Compound  Symmetry  System  Method  Remark  Result  measured
LaY[Co(CN)6]2 framework  -  -  r²SCAN-D4  -  stiffness under even strain 23.3 GPa; binding of H2 8.62 kJ/mol; largest sphere that fits 4.03 Å  -
rhombohedral Al2GaO6Rh  R-3  -  r2SCAN meta-GGA  -  volume 9.3 Å³ per atom  -
scheelite-type KO4Tc  -  -  r2SCAN meta-GGA  -  volume 16.8 Å³ per atom  volume = 16.99 Å³/atom (diffraction)
anti-rutile NTi2  -  point defect He_i  r2SCAN meta-GGA  -  binding energy of one added He atom -3.17 eV; volume that one added He atom takes up 3.0 Å³; change of the cell's net moment with one He atom added 0.00 μB  -
tetragonal CaHI  P4/nmm  -  r²SCAN+rVV10  -  volume 23.4 Å³ per atom  volume = 24.70 Å³/atom (diffraction)
Na3DyCl6  P21/c  -  r²SCAN+rVV10  4f levels left out  calculated band gap 5.88 eV  -
Li2Mo5Ni12  Immm  -  r2SCAN meta-GGA  -  volume 12.1 Å³ per atom  -
orthorhombic CsNbSe4Ta  Pmm2  -  r2SCAN meta-GGA  -  energy of formation -1.19 eV per atom  -
hexagonal LiPPt3  P-62m  -  r2SCAN meta-GGA  -  energy of formation -0.58 eV per atom  -
tetragonal CeCo2GeSi  I4mm  -  r2SCAN meta-GGA  -  energy of formation -0.62 eV per atom  -
rhombohedral La2Li3P3  R-3m  -  r2SCAN meta-GGA  -  density 3.98 g/cm³; energy above competing phases 0 meV/atom; cohesive energy 4.17 eV/atom  -
GeF2BrI  -  -  VASP (PBE-MBD)  -  lattice energy 46.4 kJ/mol  -
crystal of WS2 grown at anion share 1 and a temperature of 1000 °C, with niobium doping of 10^20.4 per cm³  -  -  VASP (PBEsol with hybrid band edges)  -  log10 of the holes per cm³ 19.84; log10 of the solubility per cm³ 20.40; supersaturation -0.0131 eV  -
monoclinic C6Sr2Th  P2_1/c  -  r²SCAN+rVV10  -  volume 17.8 Å³ per atom  -
cubic Rh2Se4Zn  Fd-3m  -  HSE06 hybrid DFT  -  calculated least direct gap 1.50 eV  -
trigonal GaNOZn  P3m1  (11-20)-oriented surface  r2SCAN meta-GGA  -  ionisation energy by the slab's functional 6.11 eV; electron affinity by the slab's functional 4.40 eV  -
orthorhombic GaO3Pr  Imma  -  r2SCAN meta-GGA  -  volume 11.7 Å³ per atom  -
trigonal F6HgZn2  P-31m  -  r²SCAN+rVV10  -  energy of formation -2.27 eV per atom  -
tetragonal B2BaRu2  I4/mmm  -  r2SCAN meta-GGA  -  energy of formation -0.36 eV per atom  -
rhombohedral Br2GeSc2  R-3m  -  r²SCAN+rVV10  -  net moment 0.00 μB per atom  -
TlSbF6  R-3  -  r²SCAN+rVV10  -  density 5.95 g/cm³; energy above competing phases -167 meV/atom; cohesive energy 3.81 eV/atom  -
NiAs-type PtSn  P63/mmc  -  r2SCAN meta-GGA  -  net moment 0.00 μB per atom  -
monoclinic Ni5V  C2/m  -  r2SCAN meta-GGA  -  density 8.87 g/cm³; energy above competing phases 53 meV/atom; cohesive energy 4.75 eV/atom; states at Fermi level 1.23 per eV per atom  -
orthorhombic BrN2SeTh2  Cmce  -  r2SCAN meta-GGA  -  density 8.58 g/cm³; energy above competing phases 44 meV/atom; cohesive energy 6.25 eV/atom  -
tetragonal ordered Na0.5Li1.5Se  P-4m2  -  r²SCAN+U ΔSCF estimate  -  estimated depth of Eu²⁺'s 5d level below the conduction band 0.61 eV  -
triclinic CaPd3Y2  P-1  -  r2SCAN meta-GGA  -  net moment 0.00 μB per atom  -
Ba2H3Br  P-3m1  -  r2SCAN meta-GGA  -  volume 21.9 Å³ per atom  volume = 21.56 Å³/atom (diffraction)
alpha-LiGaO2  R-3m  -  r2SCAN meta-GGA  -  density 5.13 g/cm³; energy above competing phases 38 meV/atom; cohesive energy 4.70 eV/atom  LiGaO2 (phase not stated): density = 4187 kg/m³ (single crystal, orthorhombic 2mm)
zinc-doped GaSb containing 40 mol% AlSb, with a dopant concentration of 10^20.35 cm⁻³, after growth in 10^−4 bar of hydrogen at 695 °C and anion share 0.75 followed by annealing at 350 °C  -  -  HSE (33% exact exchange) defect energies in mass action  in holes, at the solubility limit  log10 of the doping limit per cm³ 20.38  -
rhombohedral Cl3Tl  R-3c  -  r²SCAN+rVV10  -  density 5.02 g/cm³; energy above competing phases 42 meV/atom; cohesive energy 2.47 eV/atom  Cl3Tl (C2/m): cohesive energy = 209 kcal/mol (298 K); Cl3Tl (monoclinic, C2/m): density = 4.7 g/cm³
RuSb2Te  P-1  -  r²SCAN+rVV10  -  density 7.80 g/cm³; energy above competing phases -26 meV/atom; cohesive energy 4.00 eV/atom  -
as-grown diamond (C) with 10^17.4 cm⁻³ B doping (growth temperature 830 °C)  -  -  HSE (25% exact exchange, 33% in cubic BN) defect energies in mass action  -  log10 of the holes per cm³ 15.74; log10 of the solubility per cm³ 17.25; supersaturation 0.0619 eV  -